Experiment gives HgSe (F-43m) a volume of 28.07 Å³/atom (diffraction). Within Stillinger-Weber (force field), zinc-blende HgSe [F-43m] is found to have a volume of 28.2 Å³/atom.